First-principles data

Compound	Space group	Theory	Cell volume per atom [Å³ per atom]	measured
LuFe2Ga2	I4/mmm	r2SCAN meta-GGA	16	-
monoclinic Sr9FeO10	C2/m	r²SCAN+U	17	-
GdB4	P4/mbm	DFT (PBE)	10	-
rhombohedral MgMn2Ti3O8	R-3m	r2SCAN meta-GGA	11	-
orthorhombic CeBC3	Pbam	DFT (PBE)	11	-
orthorhombic SrCaLu2O5	Cmcm	DFT (PBE)	14	-
orthorhombic Eu2BeSi3	Imm2	r2SCAN meta-GGA	20	-
rhombohedral NaC2N3	R32	r2SCAN meta-GGA	13	NaC2N3 (P21/c): volume = 12.49 Å³/atom (295 K, diffraction)
cubic LiPd2Tl	Fm-3m	DFT (PBE)	17	-
hexagonal ScCo3B2	P6/mmm	r2SCAN meta-GGA	10	volume = 10.27 Å³/atom (diffraction)
monoclinic NaSmO2	C2/c	HSE06 hybrid DFT	15	-
cubic LiTiPtIn	F-43m	optB86b-vdW	16	-
Mn2CrNbO6	R3	r2SCAN meta-GGA	11	-
Ba4FeO5	Cmcm	r²SCAN+U	20	-
cubic LiTbMg4	F-43m	r2SCAN meta-GGA	25	-
monoclinic Cu2FeCrO4	P2/m	r²SCAN+U	11	-